Calculated properties

crystal; symmetry; method; remark; result; experimental value
tetragonal titanium vanadium germanide TiVGe; I4/mmm, no. 139; MACE-MPA-0 (machine-learned potential); -; "elastic constant C44 78.08 GPa; Poisson's ratio (Hill average) 0.283"; -
trigonal barium strontium silver phosphide BaSrAg₂P₂; P3̄m1, no. 164; PET-MAD-S 1.6 (machine-learned potential); -; "elastic constant C44 32.02 GPa; Poisson's ratio (Hill average) 0.231; longitudinal speed of sound in a polycrystal 4.312 km/s; transverse speed of sound in a polycrystal 2.550 km/s; elastic Debye temperature 288.8 K"; -
MgY2HfO6; R-3; PET-OMAD-S (machine-learned potential); -; "elastic constant C44 50.42 GPa; Poisson's ratio (Hill average) 0.246; longitudinal speed of sound in a polycrystal 5.976 km/s; transverse speed of sound in a polycrystal 3.470 km/s; elastic Debye temperature 495.2 K"; -
LaIrSi; P4/nmm; PET-OMat-S (machine-learned potential); -; "elastic constant C44 31.62 GPa; Poisson's ratio (Hill average) 0.211; longitudinal speed of sound in a polycrystal 4.050 km/s; transverse speed of sound in a polycrystal 2.450 km/s; elastic Debye temperature 289.3 K"; LaIrSi (P213): Debye temperature 205 K (polycrystal, calorimetric, T^3 term of the low-temperature heat capacity)
LaScGa2; Fm-3m; DFT (PBEsol); -; "elastic constant C44 63.50 GPa; Drude plasma energy (mean over directions) 4.017 eV; resistivity times mean free path, ρλ (mean over directions) 18.27 10⁻¹⁶ Ω m²; Poisson's ratio (Hill average) 0.260; longitudinal speed of sound in a polycrystal 4.481 km/s; transverse speed of sound in a polycrystal 2.552 km/s"; -
Sr2Zn; I4/mmm; HSE06 hybrid DFT; -; "elastic constant C44 11.17 GPa; Poisson's ratio (Hill average) 0.203; longitudinal speed of sound in a polycrystal 3.156 km/s; transverse speed of sound in a polycrystal 1.928 km/s; elastic Debye temperature 187.2 K"; -
tetragonal hafnium zirconium vanadium silicide HfZrV₂Si₂; I4mm, no. 107; PET-MAD-S 1.6 (machine-learned potential); -; "elastic constant C44 100.2 GPa; Poisson's ratio (Hill average) 0.284"; -
Ca6ZrSe2S6; Fm-3m; HISS+SOC; -; "elastic constant C44 30.43 GPa; Poisson's ratio (Hill average) 0.223; longitudinal speed of sound in a polycrystal 5.759 km/s; transverse speed of sound in a polycrystal 3.439 km/s; elastic Debye temperature 387.1 K"; -
In2GaPSb2; P3m1; DFT (PBEsol); -; "elastic constant C44 23.34 GPa; Poisson's ratio (Hill average) 0.285; Vickers hardness (empirical estimate) 3.893 GPa; longitudinal speed of sound in a polycrystal 3.984 km/s; transverse speed of sound in a polycrystal 2.185 km/s; elastic Debye temperature 234.9 K"; -
trigonal calcium indium aluminum germanide CaInAlGe₂; P3m1, no. 156; MACE-MPA-0 (machine-learned potential); -; "elastic constant C44 22.17 GPa; Poisson's ratio (Hill average) 0.293; longitudinal speed of sound in a polycrystal 4.143 km/s; transverse speed of sound in a polycrystal 2.243 km/s; elastic Debye temperature 259.0 K"; -
rhombohedral yttrium scandium nitride Y₂Sc₃N₅; R3m, no. 160; MACE-MPA-0 (machine-learned potential); -; "elastic constant C44 29.18 GPa; Poisson's ratio (Hill average) 0.378; longitudinal speed of sound in a polycrystal 6.549 km/s; transverse speed of sound in a polycrystal 2.901 km/s; elastic Debye temperature 385.4 K"; -
trigonal calcium cobalt oxide Ca₂CoO₃; P3̄m1, no. 164; rigid-ion Morse (force field); -; "elastic constant C44 80.73 GPa; Poisson's ratio (Hill average) 0.300; longitudinal speed of sound in a polycrystal 6.976 km/s; transverse speed of sound in a polycrystal 3.728 km/s; elastic Debye temperature 537.5 K"; -
rhombohedral InGa₂B₂As₅; R3m, no. 160; PET-OMAD-S (machine-learned potential); -; "elastic constant C44 39.85 GPa; Poisson's ratio (Hill average) 0.270; Vickers hardness (empirical estimate) 6.244 GPa; longitudinal speed of sound in a polycrystal 4.915 km/s; transverse speed of sound in a polycrystal 2.759 km/s; elastic Debye temperature 337.4 K"; -
rhombohedral potassium scandium niobium oxide KSc₂NbO₆; R3, no. 146; MACE-MPA-0 (machine-learned potential); -; "elastic constant C44 41.64 GPa; Poisson's ratio (Hill average) 0.291; longitudinal speed of sound in a polycrystal 6.744 km/s; transverse speed of sound in a polycrystal 3.663 km/s; elastic Debye temperature 514.0 K"; -
CaHfIr; P4/nmm; PET-OMat-S (machine-learned potential); -; "elastic constant C44 15.62 GPa; Poisson's ratio (Hill average) 0.356; longitudinal speed of sound in a polycrystal 3.237 km/s; transverse speed of sound in a polycrystal 1.529 km/s; elastic Debye temperature 176.0 K"; -
rhombohedral Mg₆ZnS₂Se₅; R3m, no. 160; PET-OMAD-S (machine-learned potential); -; "elastic constant C44 12.67 GPa; Poisson's ratio (Hill average) 0.363; longitudinal speed of sound in a polycrystal 4.667 km/s; transverse speed of sound in a polycrystal 2.163 km/s; elastic Debye temperature 249.7 K"; -
tetragonal Dy-Sc compound DySc₄; I4/mmm, no. 139; MACE-MPA-0 (machine-learned potential); -; "elastic constant C44 40.53 GPa; Poisson's ratio (Hill average) 0.274; longitudinal speed of sound in a polycrystal 4.360 km/s; transverse speed of sound in a polycrystal 2.432 km/s; elastic Debye temperature 272.2 K"; -
tetragonal Ag-Hf-Zn compound Ag₂HfZn₃; P4/mmm, no. 123; PET-MAD-S 1.6 (machine-learned potential); doubtful: it relaxed to a cell whose proportions differ from the given one's by over 8%; "elastic constant C44 66.10 GPa; Poisson's ratio (Hill average) 0.351; longitudinal speed of sound in a polycrystal 3.744 km/s; transverse speed of sound in a polycrystal 1.792 km/s; elastic Debye temperature 237.1 K"; -
rhombohedral cadmium aluminum fluoride CdAlF₆; R3̄, no. 148; PET-MAD-S 1.6 (machine-learned potential); -; "elastic constant C44 28.06 GPa; Poisson's ratio (Hill average) 0.156; longitudinal speed of sound in a polycrystal 3.404 km/s; transverse speed of sound in a polycrystal 2.174 km/s; elastic Debye temperature 304.6 K"; -
Bi2AsN; P4/mmm; PET-OMat-S (machine-learned potential); -; "elastic constant C44 23.08 GPa; Poisson's ratio (Hill average) 0.307; longitudinal speed of sound in a polycrystal 3.882 km/s; transverse speed of sound in a polycrystal 2.050 km/s; elastic Debye temperature 241.2 K"; -
tetragonal CaZnGeS₄; I4̄, no. 82; PET-OMat-S+D3(BJ) (machine-learned potential); -; "elastic constant C44 23.92 GPa; Poisson's ratio (Hill average) 0.284; longitudinal speed of sound in a polycrystal 4.473 km/s; transverse speed of sound in a polycrystal 2.457 km/s; elastic Debye temperature 293.0 K"; -
tetragonal Zn₄S₂SeTe; P4̄m2, no. 115; PET-MAD-S 1.6 (machine-learned potential); -; "elastic constant C44 40.95 GPa; Poisson's ratio (Hill average) 0.291; longitudinal speed of sound in a polycrystal 4.600 km/s; transverse speed of sound in a polycrystal 2.496 km/s; elastic Debye temperature 293.9 K"; -
Ag2HgSnS4; I-42m; DFT (PBEsol); -; "elastic constant C44 22.17 GPa; Poisson's ratio (Hill average) 0.386; longitudinal speed of sound in a polycrystal 3.783 km/s; transverse speed of sound in a polycrystal 1.633 km/s; elastic Debye temperature 190.6 K"; -
trigonal vanadium tungsten phosphide VWP₂; P3̄m1, no. 164; PET-OMat-S (machine-learned potential); -; "elastic constant C44 223.0 GPa; Poisson's ratio (Hill average) 0.214; longitudinal speed of sound in a polycrystal 6.441 km/s; transverse speed of sound in a polycrystal 3.885 km/s; elastic Debye temperature 531.4 K"; -
rhombohedral indium gallium nitride InGa₄N₅; R3m, no. 160; PET-OMat-S (machine-learned potential); -; "elastic constant C44 77.53 GPa; Poisson's ratio (Hill average) 0.249; Vickers hardness (empirical estimate) 13.76 GPa; longitudinal speed of sound in a polycrystal 6.680 km/s; transverse speed of sound in a polycrystal 3.861 km/s; elastic Debye temperature 548.5 K"; -
cubic Ca₃PBr₃; Pm3̄m, no. 221; DFT (PBEsol); -; "elastic constant C44 18.55 GPa; Poisson's ratio (Hill average) 0.235; longitudinal speed of sound in a polycrystal 4.733 km/s; transverse speed of sound in a polycrystal 2.785 km/s; elastic Debye temperature 302.9 K"; -
tetragonal ScPSe; I4/mmm, no. 139; PET-OMat-S (machine-learned potential); -; "elastic constant C44 51.90 GPa; Poisson's ratio (Hill average) 0.235; longitudinal speed of sound in a polycrystal 5.586 km/s; transverse speed of sound in a polycrystal 3.287 km/s; elastic Debye temperature 411.3 K"; -
tetragonal Ca₂FeO₂F₂; I4/mmm, no. 139; HSE06 hybrid DFT; -; "elastic constant C44 29.37 GPa; largest spin moment on one atom 3.531 μB; Poisson's ratio (Hill average) 0.289; longitudinal speed of sound in a polycrystal 6.854 km/s; transverse speed of sound in a polycrystal 3.734 km/s; elastic Debye temperature 526.2 K"; -
cubic Mn-Fe compound MnFe₇; Fm3̄m, no. 225; DFT (PBEsol); doubtful; "elastic constant C44 226.6 GPa; largest spin moment on one atom 2.200 μB; Poisson's ratio (Hill average) 0.251; longitudinal speed of sound in a polycrystal 6.808 km/s; transverse speed of sound in a polycrystal 3.925 km/s; elastic Debye temperature 597.2 K"; -
tetragonal Mg-La-Ag compound Mg₂LaAg₂; I4/mmm, no. 139; PET-OMat-S (machine-learned potential); -; "elastic constant C44 21.34 GPa; Poisson's ratio (Hill average) 0.412"; -
tetragonal Tl₂SeBr₆; I4/m, no. 87; DFT (PBEsol); -; "elastic constant C44 3.79 GPa; Poisson's ratio (Hill average) 0.378; longitudinal speed of sound in a polycrystal 2.059 km/s; transverse speed of sound in a polycrystal 0.912 km/s; elastic Debye temperature 98.82 K"; -
hexagonal Ta-Cu compound Ta₄Cu₃; P6/mmm, no. 191; SevenNet-l3i5 (machine-learned potential); -; "elastic constant C44 47.05 GPa; Poisson's ratio (Hill average) 0.349; longitudinal speed of sound in a polycrystal 4.273 km/s; transverse speed of sound in a polycrystal 2.055 km/s; elastic Debye temperature 276.6 K"; -